Relaxed structures from a DFT study of Be on Ta's site in LiTaO3 (R3c)

They can include metastable forms and reference structures, such as a clean host or a free molecule. Learned potentials proposed many of the starting structures, and made any amorphous part.

A periodic cell (BeLi16O48Ta15, charge +2, net moment 1 μB), relaxed in HSE06 with forces of up to 0.28 eV/Å left:
80
Lattice="5.1374 -8.8982 0 -5.1374 -8.8982 0 -5.1374 -2.9661 -9.201" pbc="T T T"
Li -7.667 -16.311 -9.159
Li -5.116 -11.874 -9.14
Li -7.681 -7.427 -9.132
Ta -5.106 -14.834 -8.456
Ta -2.509 -10.439 -8.457
Ta -5.105 -5.887 -8.454
Ta -7.752 -10.397 -8.448
O -1.494 -11.746 -7.596
O -4.221 -19.518 -7.508
O -4.11 -16.123 -7.456
O -6.735 -15.082 -7.477
O -1.606 -15.028 -7.479
O -4.509 -13.32 -7.453
O -6.728 -11.699 -7.468
O -4.162 -10.644 -7.487
O -7.084 -8.856 -7.486
O -1.908 -8.893 -7.47
O -4.104 -7.224 -7.482
O -4.458 -4.379 -7.544
Be 0.035 -11.882 -7.446
Li -7.698 -13.418 -6.989
Li -5.079 -17.832 -6.912
Li -2.524 -13.302 -6.888
Li -5.12 -8.915 -6.94
Ta -2.518 -16.321 -6.185
Ta -5.161 -11.841 -6.182
Ta -2.562 -7.454 -6.2
O -3.579 -17.612 -5.19
O -3.1 -14.733 -5.201
O -6.234 -13.151 -5.201
O -5.774 -10.314 -5.209
O -3.55 -8.743 -5.196
O -0.909 -7.726 -5.195
O -6.039 -7.604 -5.185
O -3.151 -5.856 -5.21
O -0.901 -12.939 -5.103
O -3.574 -12.112 -5.132
O -0.147 -11.842 -5.082
Li -5.09 -14.842 -4.994
O -0.802 -10.706 -5.046
Li -5.073 -5.89 -4.551
Li -2.705 -10.447 -4.469
Li -2.469 -19.099 -4.415
Ta -5.106 -8.879 -3.907
Ta -2.709 -13.357 -3.775
Ta 0.078 -8.784 -3.785
Ta -2.435 -4.657 -3.757
O 0.954 -13.578 -2.968
O 1.044 -10.232 -2.958
O -1.999 -2.959 -2.993
O -1.58 -18.032 -2.872
O -1.547 -14.608 -2.92
O -1.961 -11.829 -2.873
O -4.12 -10.159 -2.857
O -1.57 -9.144 -2.902
O -4.498 -7.396 -2.857
O -4.281 -13.55 -2.828
O 0.722 -7.368 -2.822
O -1.542 -5.91 -2.806
Li 0.02 -11.884 -2.279
Li -2.471 -16.305 -2.23
Li -2.568 -7.527 -2.187
Li -0.037 -2.918 -2.248
Ta 0.02 -14.794 -1.572
Ta 2.543 -10.414 -1.574
Ta -2.516 -10.412 -1.547
Ta 0.038 -5.951 -1.412
Li -5.125 -8.914 -1.038
O -1.009 -16.131 -0.666
O -0.91 -1.76 -0.684
O -0.611 -13.285 -0.603
O -3.543 -11.697 -0.581
O 1.58 -11.721 -0.592
O -0.897 -10.588 -0.568
O 1.95 -8.88 -0.614
O -3.167 -8.829 -0.648
O -3.491 -6.135 -0.588
O -0.961 -7.275 -0.529
O 1.686 -6.129 -0.548
O -0.638 -4.432 -0.545

A periodic cell (BeLi16O48Ta15, charge +1), relaxed in HSE06 with forces of up to 0.18 eV/Å left:
80
Lattice="5.1374 -8.8982 0 -5.1374 -8.8982 0 -5.1374 -2.9661 -9.201" pbc="T T T"
Li -7.658 -16.311 -9.167
Li -5.128 -11.876 -9.145
Li -7.662 -7.427 -9.135
Ta -5.096 -14.839 -8.455
Ta -2.52 -10.431 -8.461
Ta -5.109 -5.894 -8.452
Ta -7.748 -10.39 -8.444
O -1.469 -11.724 -7.644
O -4.206 -19.55 -7.513
O -4.113 -16.141 -7.476
O -6.748 -15.081 -7.51
O -1.615 -15.047 -7.504
O -4.504 -13.316 -7.472
O -6.72 -11.702 -7.487
O -4.17 -10.641 -7.5
O -7.074 -8.857 -7.495
O -1.931 -8.875 -7.497
O -4.11 -7.23 -7.492
O -4.491 -4.374 -7.541
Be 0.012 -11.877 -7.08
Li -7.696 -13.417 -7.027
Li -5.123 -8.91 -6.88
Li -2.441 -13.282 -6.819
Li 0.017 -9.018 -6.828
Ta -2.531 -16.322 -6.178
Ta -5.155 -11.851 -6.178
Ta -2.556 -7.442 -6.201
O -0.143 -11.809 -5.339
O -3.577 -17.624 -5.204
O -3.084 -14.736 -5.209
O -6.25 -13.134 -5.208
O -0.999 -12.947 -5.194
O -0.775 -10.54 -5.156
O -5.761 -10.31 -5.224
O -3.565 -8.724 -5.211
O -0.924 -7.733 -5.205
O -6.049 -7.618 -5.195
O -3.166 -5.835 -5.242
O -3.578 -12.096 -5.14
Li -5.031 -14.884 -4.616
Li 0.029 -14.738 -4.596
Li -2.643 -10.428 -4.534
Li -2.452 -19.091 -4.432
Ta -5.097 -8.881 -3.868
Ta -2.631 -13.327 -3.809
Ta 0.034 -8.88 -3.828
Ta -2.457 -4.643 -3.782
O 0.944 -13.567 -2.985
O 1.035 -10.258 -2.958
O -1.995 -2.957 -3.001
O -1.612 -18.037 -2.917
O -1.54 -14.622 -2.924
O -4.249 -13.586 -2.894
O -1.94 -11.823 -2.866
O -4.104 -10.192 -2.898
O -1.598 -9.13 -2.886
O -4.476 -7.369 -2.899
O 0.671 -7.395 -2.886
O -1.541 -5.894 -2.848
Li -2.497 -16.317 -2.264
Li 0.018 -11.894 -2.327
Li -2.567 -7.511 -2.171
Li -0.009 -2.947 -2.248
Ta 0.022 -14.811 -1.583
Ta 2.558 -10.412 -1.582
Ta -2.529 -10.397 -1.55
Ta 0.049 -5.966 -1.46
O -1.005 -16.126 -0.667
O -0.913 -1.759 -0.679
O -0.596 -13.291 -0.62
O -3.552 -11.696 -0.591
O 1.584 -11.713 -0.6
O -0.911 -10.591 -0.572
O 1.951 -8.874 -0.635
O -3.178 -8.836 -0.633
O -0.964 -7.271 -0.56
O -3.482 -6.144 -0.606
O 1.694 -6.142 -0.589
O -0.616 -4.437 -0.59
Li -5.148 -8.909 -0.341

A periodic cell (BeLi16O48Ta15, net moment 1 μB), relaxed in HSE06:
80
Lattice="5.1374 -8.8982 0 -5.1374 -8.8982 0 -5.1374 -2.9661 -9.201" pbc="T T T"
Li -5.143 -11.918 -9.156
Li -2.581 -7.465 -9.161
Li -7.693 -7.429 -9.197
Li -0.009 -11.998 -8.944
Ta -5.168 -14.85 -8.488
Ta -5.101 -5.962 -8.506
Ta -7.817 -10.421 -8.399
Ta -2.553 -10.409 -8.442
O -4.387 -4.504 -7.745
O -4.279 -19.442 -7.462
O -4.123 -16.092 -7.488
O -6.797 -15.053 -7.535
O -1.626 -15.027 -7.524
O -4.542 -13.292 -7.531
O -4.206 -10.626 -7.489
O -7.097 -8.867 -7.499
O -1.945 -8.84 -7.527
O -4.134 -7.308 -7.522
O -6.759 -11.7 -7.428
O -1.523 -11.627 -7.426
Li -2.574 -13.317 -7.021
Li -5.138 -8.929 -6.897
Li -2.676 -4.479 -6.944
Li -5.139 -17.672 -6.823
Be -0.292 -11.146 -6.474
Ta -2.508 -16.299 -6.205
Ta -5.162 -11.891 -6.181
Ta -2.593 -7.423 -6.187
O 0.327 -12.404 -5.501
O -0.672 -10.142 -5.304
O -3.563 -17.51 -5.188
O -3.014 -14.671 -5.237
O -6.158 -13.179 -5.163
O -3.473 -12.118 -5.22
O -5.764 -10.349 -5.215
O -3.565 -8.727 -5.193
O -6.03 -7.638 -5.219
O -0.951 -7.544 -5.22
O -3.216 -5.858 -5.236
O -3.6 -3.174 -5.156
Li -2.516 -10.412 -4.64
Li 2.539 -10.269 -4.554
Li 0.013 -6.019 -4.552
Li -5.033 -6.058 -4.461
Ta -5.142 -8.937 -3.873
Ta -0.069 -8.941 -3.943
Ta -2.758 -13.345 -3.774
Ta -2.525 -4.575 -3.803
O -1.558 -14.601 -2.961
O -1.909 -11.821 -2.999
O 0.996 -10.201 -2.95
O -1.657 -18.031 -2.934
O -4.32 -13.556 -2.89
O 0.92 -13.602 -2.927
O -4.149 -10.234 -2.908
O -1.666 -9.122 -2.899
O -4.529 -7.385 -2.915
O 0.599 -7.339 -2.939
O -1.989 -2.959 -2.949
O -1.62 -5.878 -2.847
Li -0.001 -11.883 -2.331
Li 2.524 -7.435 -2.313
Li -2.624 -7.504 -2.2
Li -0.083 -2.98 -2.187
Ta -0.02 -14.863 -1.561
Ta -2.586 -10.405 -1.584
Ta 2.54 -10.4 -1.59
Ta -0.036 -6.076 -1.49
O -3.565 -11.795 -0.723
O -0.672 -4.49 -0.659
O -0.956 -1.772 -0.673
O -1.035 -16.155 -0.625
O -0.637 -13.327 -0.606
O 1.532 -11.707 -0.632
O -0.947 -10.619 -0.626
O -3.2 -8.887 -0.59
O 1.948 -8.893 -0.574
O -3.521 -6.184 -0.597
O 1.638 -6.182 -0.61
O -1.02 -7.328 -0.522

A periodic cell (BeLi16O48Ta15, charge -1), relaxed in HSE06 with forces of up to 0.22 eV/Å left:
80
Lattice="5.1374 -8.8982 0 -5.1374 -8.8982 0 -5.1374 -2.9661 -9.201" pbc="T T T"
Li -2.633 -16.352 -9.171
Li -5.173 -11.883 -9.167
Li -2.559 -7.44 -9.182
Li -0.111 -11.901 -8.779
Ta -5.148 -14.84 -8.467
Ta -2.631 -10.349 -8.527
Ta -5.198 -6.08 -8.548
Ta -7.806 -10.43 -8.391
O -1.7 -11.655 -7.761
O -1.944 -8.817 -7.551
O -4.162 -16.135 -7.467
O -1.662 -15.081 -7.52
O -6.786 -15.029 -7.517
O -4.513 -13.292 -7.541
O -6.697 -11.706 -7.471
O -4.267 -10.565 -7.528
O -7.126 -8.879 -7.478
O -4.159 -7.299 -7.507
O -4.185 -19.622 -7.369
O -4.652 -4.55 -7.317
Li -2.233 -13.207 -6.882
Li -5.176 -8.932 -6.855
Li -0.097 -9.074 -6.846
Li -2.686 -4.392 -6.778
Ta -2.573 -16.308 -6.17
Ta -5.106 -11.887 -6.212
Ta -2.569 -7.424 -6.196
O -0.268 -13.06 -6.129
Be 0.44 -11.528 -5.916
O -3.372 -12.108 -5.271
O -3.101 -14.726 -5.194
O -6.045 -13.176 -5.173
O -5.697 -10.354 -5.204
O -0.474 -10.41 -5.164
O -3.541 -8.733 -5.195
O -0.942 -7.694 -5.229
O -6.049 -7.632 -5.229
O -3.136 -5.87 -5.237
O -3.342 -3.079 -5.151
O -3.532 -17.577 -5.138
Li -5.076 -5.821 -4.814
Li -2.425 -10.451 -4.741
Li -7.626 -10.34 -4.534
Li -0.142 -6.032 -4.534
Ta -0.018 -9.018 -3.928
Ta -5.117 -8.895 -3.88
Ta -2.593 -4.323 -3.925
Ta -2.778 -13.325 -3.785
O -1.541 -14.557 -3.025
O 0.586 -7.341 -2.954
O -1.618 -18.018 -2.925
O 0.933 -13.532 -2.945
O -1.955 -11.828 -2.932
O -4.154 -10.209 -2.873
O 1.012 -10.215 -2.871
O -1.647 -9.13 -2.891
O -4.486 -7.364 -2.919
O -1.58 -5.748 -2.916
O -4.312 -13.463 -2.849
O -1.907 -2.904 -2.846
Li -0.017 -11.87 -2.262
Li -2.588 -7.393 -2.317
Li 2.525 -7.407 -2.286
Li -0.075 -2.884 -2.225
Ta -0.004 -14.822 -1.623
Ta -2.59 -10.357 -1.572
Ta -0.11 -6.069 -1.605
Ta 2.558 -10.356 -1.542
O -1.098 -16.052 -0.725
O 1.851 -8.803 -0.712
O 1.57 -6.075 -0.702
O -0.61 -13.278 -0.639
O -3.601 -11.674 -0.552
O 1.564 -11.677 -0.585
O -0.959 -10.606 -0.612
O -1.066 -7.303 -0.593
O -3.567 -6.189 -0.56
O -0.72 -4.464 -0.576
O -0.944 -1.71 -0.573
O -3.232 -8.895 -0.545

A periodic cell (BeLi16O48Ta15, charge -3), relaxed in HSE06 with forces of up to 0.13 eV/Å left:
80
Lattice="5.1374 -8.8982 0 -5.1374 -8.8982 0 -5.1374 -2.9661 -9.201" pbc="T T T"
Li -0.001 -11.863 -8.604
Ta -5.14 -14.833 -8.483
Ta -7.736 -10.36 -8.491
Ta -2.575 -10.419 -8.49
Ta -5.099 -5.917 -8.492
O -4.165 -19.385 -7.631
O -1.674 -11.708 -7.629
O -4.426 -4.497 -7.633
O -4.122 -16.12 -7.517
O -6.761 -15.061 -7.519
O -1.613 -15.05 -7.518
O -4.525 -13.301 -7.526
O -6.708 -11.669 -7.512
O -4.253 -10.577 -7.543
O -1.947 -8.867 -7.523
O -7.032 -8.819 -7.546
O -4.121 -7.295 -7.541
Li -5.137 -8.898 -6.926
Li -2.229 -13.277 -6.772
Li -0.105 -9.218 -6.776
Li -2.789 -4.204 -6.772
Ta -2.569 -16.317 -6.218
Ta -5.133 -11.87 -6.218
Ta -2.57 -7.417 -6.216
Be 0.002 -11.864 -5.323
O -3.542 -17.621 -5.222
O -3.151 -14.773 -5.245
O -6.172 -13.143 -5.242
O -3.517 -12.055 -5.22
O -5.777 -10.332 -5.229
O -3.567 -8.738 -5.225
O -0.942 -7.678 -5.24
O -6.059 -7.62 -5.224
O -3.206 -5.913 -5.225
O -0.98 -13.084 -5.129
O -0.559 -10.406 -5.125
O -3.589 -3.206 -5.126
Li -0.004 -14.753 -4.71
Li -2.495 -10.414 -4.701
Li -2.625 -1.528 -4.71
Li 0.003 -5.931 -4.523
Ta -2.5 -13.331 -3.918
Ta -0.016 -8.965 -3.917
Ta -5.141 -8.901 -3.907
Ta -2.617 -4.399 -3.915
O -4.201 -13.562 -2.987
O 0.633 -7.373 -2.985
O -1.563 -5.758 -2.984
O -1.627 -17.996 -2.92
O -1.56 -14.662 -2.912
O 0.93 -13.554 -2.896
O -1.927 -11.817 -2.9
O -4.147 -10.206 -2.918
O 1.004 -10.215 -2.892
O -1.642 -9.112 -2.915
O -4.495 -7.382 -2.925
O -1.927 -2.915 -2.917
Li -2.52 -7.384 -2.281
Li 2.517 -7.39 -2.274
Li 0.008 -3.021 -2.279
Li 0.001 -11.866 -2.217
Ta 0.006 -14.858 -1.591
Ta -2.588 -10.376 -1.593
Ta 2.587 -10.37 -1.59
Ta 0.001 -5.932 -1.645
O -3.562 -11.74 -0.683
O 1.896 -8.837 -0.684
O -0.99 -7.249 -0.695
O -3.463 -6.115 -0.679
O 1.637 -6.134 -0.695
O -0.641 -4.414 -0.695
O -1.011 -16.114 -0.625
O -0.614 -13.306 -0.625
O 1.566 -11.678 -0.619
O -0.941 -10.604 -0.62
O -3.167 -8.859 -0.627
O -0.948 -1.718 -0.622
Li -0.035 -8.867 -0.028
Li 2.564 -4.501 -0.026
Li -2.516 -4.43 -0.02

A periodic cell (BeLi16O48Ta15, charge -2, net moment 1 μB), relaxed in HSE06 with forces of up to 0.11 eV/Å left:
80
Lattice="5.1374 -8.8982 0 -5.1374 -8.8982 0 -5.1374 -2.9661 -9.201" pbc="T T T"
Li -5.164 -11.824 -9.197
Li 0.001 -11.822 -8.719
Ta -5.191 -6.102 -8.595
Ta -5.139 -14.817 -8.477
Ta -2.563 -10.431 -8.484
Ta -7.73 -10.343 -8.482
O -4.284 -4.483 -7.785
O -4.158 -19.386 -7.628
O -1.631 -11.715 -7.642
O -7.028 -8.779 -7.559
O -4.082 -16.09 -7.529
O -6.759 -15.067 -7.515
O -1.558 -14.976 -7.467
O -4.52 -13.291 -7.525
O -6.693 -11.651 -7.516
O -4.236 -10.582 -7.536
O -1.95 -8.866 -7.523
O -4.143 -7.304 -7.549
Li -5.137 -8.922 -6.888
Li -2.263 -13.24 -6.757
Li -0.128 -9.249 -6.788
Li -2.691 -4.223 -6.747
Ta -2.581 -16.323 -6.187
Ta -5.129 -11.862 -6.213
Ta -2.562 -7.42 -6.208
O -6.18 -13.141 -5.253
Be -0.003 -11.863 -5.287
O -3.544 -17.625 -5.215
O -3.16 -14.772 -5.232
O -3.512 -12.057 -5.216
O -5.77 -10.325 -5.228
O -3.567 -8.738 -5.223
O -0.939 -7.677 -5.234
O -6.063 -7.621 -5.218
O -3.215 -5.913 -5.238
O -3.6 -3.22 -5.152
O -0.978 -13.08 -5.128
O -0.573 -10.408 -5.12
Li -0.012 -14.77 -4.657
Li -2.525 -10.412 -4.688
Li -2.611 -1.549 -4.694
Li -0.016 -5.908 -4.574
Ta -2.5 -13.327 -3.91
Ta -0.029 -8.989 -3.925
Ta -5.139 -8.894 -3.897
Ta -2.626 -4.404 -3.919
O -4.203 -13.543 -2.967
O 0.652 -7.375 -2.985
O -1.557 -5.752 -2.989
O -1.628 -18.002 -2.917
O -1.562 -14.661 -2.909
O 0.923 -13.556 -2.9
O -1.942 -11.812 -2.874
O -4.144 -10.203 -2.909
O 0.996 -10.215 -2.896
O -1.643 -9.102 -2.904
O -4.5 -7.372 -2.93
O -1.94 -2.91 -2.933
Li -5.146 -11.89 -2.371
Li -2.546 -7.363 -2.266
Li 2.556 -7.408 -2.268
Li -0.002 -11.873 -2.192
Ta 0.039 -6.005 -1.703
Ta -0.003 -14.852 -1.588
Ta 2.582 -10.366 -1.589
Ta -2.581 -10.345 -1.58
O 1.899 -8.833 -0.684
O -0.982 -7.234 -0.695
O -3.466 -6.118 -0.686
O 1.635 -6.124 -0.689
O -0.669 -4.427 -0.689
O -1.012 -16.123 -0.629
O -0.612 -13.301 -0.619
O -3.569 -11.684 -0.598
O 1.553 -11.68 -0.63
O -0.942 -10.589 -0.609
O -3.17 -8.826 -0.634
O -0.956 -1.748 -0.625
Li 2.512 -13.369 -0.058
Li -2.541 -13.398 -0.004

A periodic cell (BeLi16O48Ta15, charge +3), relaxed in DD-RSH-CAM with forces of up to 0.15 eV/Å left:
80
Lattice="5.1374 -8.8982 0 -5.1374 -8.8982 0 -5.1374 -2.9661 -9.201" pbc="T T T"
Li -2.598 -16.3 -9.162
Li -5.135 -11.857 -9.156
Li -2.57 -7.385 -9.155
Ta -5.154 -14.813 -8.491
Ta -7.774 -10.377 -8.454
Ta -2.551 -10.41 -8.451
Ta -5.134 -5.859 -8.451
O -4.276 -19.482 -7.575
Be -0.02 -11.825 -7.586
O -4.521 -4.316 -7.566
O -4.576 -13.308 -7.457
O -1.535 -11.687 -7.533
O -4.188 -10.639 -7.476
O -1.932 -8.877 -7.465
O -7.16 -8.834 -7.473
O -4.107 -7.151 -7.468
O -4.139 -16.047 -7.442
O -6.728 -15.064 -7.445
O -1.615 -14.989 -7.446
O -6.766 -11.664 -7.445
Li -5.089 -17.765 -7.038
Li -7.752 -13.389 -7.04
Li -2.618 -13.275 -7.019
Li -5.153 -8.884 -6.964
Ta -2.54 -16.28 -6.188
Ta -5.186 -11.824 -6.187
Ta -2.579 -7.463 -6.188
Li -5.146 -14.819 -5.499
O -3.622 -17.547 -5.166
O -3.141 -14.713 -5.188
O -6.21 -13.135 -5.184
O -3.548 -12.112 -5.17
O -5.797 -10.317 -5.199
O -3.594 -8.726 -5.201
O -0.92 -7.719 -5.197
O -6.074 -7.608 -5.192
O -3.109 -5.908 -5.153
O 1.285 -11.976 -5.072
O -0.483 -13.077 -5.048
O 0.061 -11.996 -5.023
Li -2.816 -10.432 -4.409
Li 2.565 -10.174 -4.439
Li -4.931 -6.101 -4.424
Ta -5.164 -8.888 -3.929
Ta -2.829 -13.359 -3.752
Ta -2.411 -4.644 -3.755
Ta 0.097 -8.62 -3.733
O 0.964 -13.605 -2.957
O -1.994 -11.784 -2.992
O 1.003 -10.137 -2.969
O -1.561 -9.139 -2.963
O -2.032 -2.953 -2.95
O -1.612 -18.031 -2.88
O -1.58 -14.533 -2.929
O -4.144 -10.128 -2.87
O -4.579 -7.385 -2.876
O -4.316 -13.476 -2.738
O 0.742 -7.269 -2.732
O -1.551 -5.868 -2.741
Li -2.458 -16.277 -2.203
Li -0.021 -11.834 -2.19
Li -2.627 -7.507 -2.225
Li -0.085 -2.855 -2.212
Ta -0.01 -14.776 -1.576
Ta -2.541 -10.39 -1.589
Ta 2.514 -10.389 -1.586
Ta -0.008 -5.903 -1.351
Li -5.14 -8.887 -1.103
O -1.06 -16.1 -0.68
O -3.146 -8.809 -0.688
O -0.955 -1.728 -0.679
O -0.637 -13.267 -0.607
O 1.529 -11.681 -0.611
O -3.569 -11.636 -0.593
O -0.929 -10.593 -0.61
O 1.945 -8.862 -0.596
O -3.537 -6.128 -0.598
O -0.985 -7.232 -0.48
O 1.634 -6.091 -0.483
O -0.673 -4.385 -0.491

A periodic cell (BeLi16O48Ta15, charge +3), relaxed in DD-RSH-CAM with forces of up to 0.30 eV/Å left:
80
Lattice="5.1374 -8.8982 0 -5.1374 -8.8982 0 -5.1374 -2.9661 -9.201" pbc="T T T"
Li -2.589 -16.304 -9.166
Li -5.135 -11.856 -9.157
Li -2.573 -7.393 -9.157
Ta -5.15 -14.815 -8.502
Ta -7.78 -10.381 -8.453
Ta -2.546 -10.419 -8.453
Ta -5.131 -5.855 -8.448
O -4.274 -19.489 -7.555
Be -0.022 -11.831 -7.563
O -4.518 -4.322 -7.552
O -4.584 -13.311 -7.453
O -1.539 -11.704 -7.535
O -4.186 -10.644 -7.478
O -1.934 -8.887 -7.46
O -7.158 -8.835 -7.472
O -4.103 -7.154 -7.467
O -4.134 -16.046 -7.442
O -6.723 -15.073 -7.444
O -1.612 -14.991 -7.445
O -6.769 -11.663 -7.439
Li -5.09 -17.765 -7.033
Li -7.738 -13.396 -7.046
Li -2.626 -13.285 -7.019
Li -5.15 -8.886 -6.966
Ta -2.537 -16.28 -6.187
Ta -5.188 -11.824 -6.184
Ta -2.576 -7.467 -6.187
Li -5.146 -14.819 -5.551
O -3.62 -17.544 -5.166
O -3.142 -14.709 -5.194
O -6.215 -13.137 -5.184
O -3.553 -12.113 -5.167
O -5.795 -10.313 -5.198
O -3.59 -8.728 -5.198
O -0.916 -7.721 -5.201
O -6.071 -7.606 -5.19
O -3.111 -5.906 -5.154
O 1.272 -11.921 -5.08
O -0.516 -13.049 -5.043
O 0.01 -11.903 -5.042
Li -2.56 -19.061 -4.442
Li -2.808 -10.433 -4.412
Li -4.938 -6.083 -4.437
Ta -5.159 -8.883 -3.925
Ta -2.839 -13.365 -3.75
Ta 0.101 -8.615 -3.732
Ta -2.407 -4.658 -3.748
O 0.965 -13.604 -2.954
O -2.002 -11.791 -2.986
O 1.012 -10.139 -2.978
O -1.554 -9.146 -2.962
O -2.036 -2.958 -2.954
O -1.603 -18.03 -2.873
O -1.58 -14.531 -2.93
O -4.14 -10.125 -2.867
O -4.575 -7.38 -2.876
O -4.325 -13.479 -2.737
O 0.748 -7.274 -2.728
O -1.557 -5.883 -2.736
Li -2.454 -16.277 -2.207
Li -0.02 -11.83 -2.224
Li -2.624 -7.515 -2.223
Li -0.084 -2.86 -2.215
Ta -0.008 -14.778 -1.578
Ta -2.541 -10.391 -1.589
Ta 2.519 -10.39 -1.587
Ta -0.009 -5.909 -1.353
Li -5.14 -8.888 -1.095
O -1.056 -16.099 -0.674
O -3.147 -8.812 -0.684
O -0.953 -1.735 -0.678
O -0.638 -13.269 -0.606
O 1.535 -11.681 -0.608
O -3.565 -11.636 -0.586
O -0.926 -10.592 -0.61
O 1.944 -8.869 -0.597
O -3.544 -6.131 -0.587
O -0.985 -7.236 -0.473
O 1.635 -6.097 -0.483
O -0.666 -4.393 -0.483

A periodic cell (BeLi16O48Ta15, charge +1), relaxed in DD-RSH-CAM with forces of up to 0.17 eV/Å left:
80
Lattice="5.1374 -8.8982 0 -5.1374 -8.8982 0 -5.1374 -2.9661 -9.201" pbc="T T T"
Li -7.657 -16.311 -9.173
Li -5.132 -11.877 -9.15
Li -7.662 -7.426 -9.138
Ta -5.097 -14.839 -8.454
Ta -2.521 -10.436 -8.465
Ta -5.105 -5.889 -8.45
Ta -7.754 -10.393 -8.442
O -1.464 -11.713 -7.652
O -4.206 -19.56 -7.522
O -4.103 -16.118 -7.473
O -6.739 -15.096 -7.505
O -1.599 -15.062 -7.5
O -4.532 -13.316 -7.468
O -6.717 -11.685 -7.485
O -4.158 -10.658 -7.498
O -7.096 -8.858 -7.494
O -1.95 -8.881 -7.497
O -4.103 -7.209 -7.489
O -4.508 -4.372 -7.544
Be 0.007 -11.874 -7.094
Li -7.697 -13.421 -7.043
Li -5.126 -8.91 -6.883
Li -2.431 -13.28 -6.821
Li 0.014 -9.027 -6.833
Ta -2.531 -16.321 -6.18
Ta -5.159 -11.848 -6.18
Ta -2.556 -7.446 -6.206
O -0.172 -11.803 -5.357
O -3.587 -17.606 -5.2
O -3.066 -14.739 -5.204
O -6.26 -13.115 -5.202
O -1.013 -12.921 -5.185
O -5.743 -10.312 -5.222
O -3.571 -8.705 -5.209
O -0.935 -7.751 -5.202
O -6.061 -7.637 -5.193
O -3.142 -5.843 -5.229
O -3.593 -12.113 -5.134
O -0.78 -10.55 -5.143
Li -5.018 -14.892 -4.623
Li 0.036 -14.737 -4.599
Li -2.647 -10.435 -4.545
Li -2.44 -19.068 -4.429
Ta -5.094 -8.883 -3.874
Ta -2.63 -13.328 -3.809
Ta 0.036 -8.883 -3.826
Ta -2.448 -4.64 -3.777
O 0.959 -13.585 -2.983
O 1.046 -10.243 -2.958
O -2.009 -2.965 -2.986
O -1.599 -18.055 -2.919
O -1.53 -14.604 -2.924
O -4.236 -13.603 -2.887
O -1.96 -11.825 -2.861
O -4.093 -10.175 -2.899
O -1.583 -9.141 -2.878
O -4.494 -7.373 -2.893
O 0.654 -7.399 -2.884
O -1.53 -5.881 -2.843
Li -2.491 -16.32 -2.271
Li 0.019 -11.897 -2.342
Li -2.567 -7.515 -2.174
Li -0.003 -2.943 -2.247
Ta 0.018 -14.811 -1.581
Ta 2.56 -10.412 -1.583
Ta -2.527 -10.396 -1.55
Ta 0.051 -5.968 -1.453
O -1.012 -16.113 -0.669
O -0.922 -1.773 -0.68
O -0.578 -13.292 -0.617
O -3.559 -11.68 -0.591
O 1.577 -11.693 -0.596
O -0.923 -10.604 -0.567
O 1.966 -8.878 -0.639
O -3.163 -8.836 -0.637
O -0.971 -7.256 -0.553
O -3.49 -6.155 -0.608
O 1.686 -6.158 -0.586
O -0.598 -4.438 -0.583
Li -5.149 -8.908 -0.359

A periodic cell (BeLi16O48Ta15, net moment 1 μB), relaxed in DD-RSH-CAM with forces of up to 0.22 eV/Å left:
80
Lattice="5.1374 -8.8982 0 -5.1374 -8.8982 0 -5.1374 -2.9661 -9.201" pbc="T T T"
Li -5.145 -11.918 -9.162
Li -2.581 -7.468 -9.166
Li -0.004 -12.005 -8.939
Ta -5.17 -14.85 -8.485
Ta -5.1 -5.967 -8.51
Ta -7.814 -10.417 -8.403
Ta -2.553 -10.406 -8.44
O -4.391 -4.513 -7.763
O -4.271 -19.437 -7.472
O -4.116 -16.077 -7.483
O -6.79 -15.067 -7.531
O -1.616 -15.042 -7.519
O -4.561 -13.293 -7.529
O -4.196 -10.643 -7.484
O -7.112 -8.865 -7.498
O -1.965 -8.838 -7.522
O -4.129 -7.297 -7.52
O -6.752 -11.681 -7.427
O -1.51 -11.602 -7.426
Li -2.572 -13.315 -7.033
Li -2.682 -4.476 -6.965
Li -5.136 -8.931 -6.902
Li -5.141 -17.661 -6.825
Be -0.279 -11.123 -6.481
Ta -2.508 -16.297 -6.203
Ta -5.165 -11.893 -6.18
Ta -2.594 -7.421 -6.186
O 0.358 -12.377 -5.513
O -0.657 -10.132 -5.307
O -3.573 -17.493 -5.186
O -2.992 -14.673 -5.231
O -6.167 -13.166 -5.159
O -3.488 -12.135 -5.214
O -5.744 -10.352 -5.21
O -3.573 -8.71 -5.187
O -6.041 -7.657 -5.214
O -0.963 -7.553 -5.213
O -3.207 -5.86 -5.233
O -3.583 -3.172 -5.168
Li -2.512 -10.415 -4.652
Li -2.596 -19.155 -4.553
Li -0.002 -6.028 -4.554
Li -5.021 -6.087 -4.451
Ta -5.143 -8.942 -3.871
Ta -0.067 -8.938 -3.943
Ta -2.763 -13.349 -3.77
Ta -2.528 -4.573 -3.805
O -1.927 -11.824 -2.998
O -1.65 -18.051 -2.932
O -1.558 -14.588 -2.949
O -4.317 -13.57 -2.886
O 0.921 -13.616 -2.934
O -4.141 -10.217 -2.902
O 1.003 -10.184 -2.948
O -1.656 -9.141 -2.898
O -4.549 -7.388 -2.913
O 0.582 -7.339 -2.937
O -2.009 -2.966 -2.938
O -1.619 -5.863 -2.846
Li -0.003 -11.882 -2.339
Li 2.519 -7.444 -2.315
Li -2.626 -7.507 -2.211
Li -0.086 -2.983 -2.187
Ta -0.021 -14.861 -1.56
Ta -2.587 -10.407 -1.581
Ta 2.539 -10.402 -1.589
Ta -0.038 -6.075 -1.492
O -3.575 -11.789 -0.729
O -0.662 -4.494 -0.656
O -0.967 -1.795 -0.672
O -1.048 -16.131 -0.621
O -0.617 -13.329 -0.6
O 1.52 -11.692 -0.628
O -0.958 -10.635 -0.621
O -3.18 -8.89 -0.588
O 1.967 -8.897 -0.569
O -3.526 -6.197 -0.602
O 1.622 -6.197 -0.603
O -1.027 -7.316 -0.524
Li -2.555 -4.461 -0.002
